Computed values

At the r²SCAN level, tetragonal NbSiC₂ [#115] shows an electronic DOS in a window of about ±0.2 eV centered on the Fermi energy of 0.662 states/eV per atom and a mean Fermi velocity ⟨v_F⟩ of 3.479 10⁵ m/s.
According to PBE, TiSiC2 [P3m1] (-1% biaxial strain in the (0001) plane) (remark: without LO-TO splitting) has an ω_max(Γ) of 722 cm^-1.
At the PBE level, orthorhombic Pd₃Nb₂S₈ [#55] (ε_biax = -1.5% in the (001) plane) shows a calculated energy gap of 0.60 eV.
At the PBEsol0 level, orthorhombic lead zirconate titanate 50/50 [#25] shows a calculated minimum direct band gap of 4.294 eV.
As measured, LiAlO2 (P41212) has a volume of 10.43 Å³/atom (345 K, diffraction). At the LDA level, LiAlO2 [P41212] shows a volume per atom of 10.1 Å3/atom.
At the PBEsol level, cubic Cr₃GaO [#221] shows a B_0 of 245 GPa.
In experiments on VSi2 (P6222), the bulk modulus is 167.2 GPa (single crystal, Hill average of measured single-crystal elastic constants). At the PBE level, C40 vanadium disilicide [#180] shows a B_0 of 175 GPa.
At the MACE-MPA-0 (machine-learned potential) level, Mg2LaSbO6 [R-3] shows a C44 of 67.81 GPa, a ν_H of 0.265, a polycrystalline longitudinal elastic wave velocity v_l of 6.759 km s⁻¹, a shear sound speed (polycrystalline) of 3.820 km s⁻¹ and a Debye temperature from elastic wave velocities of 534.8 K.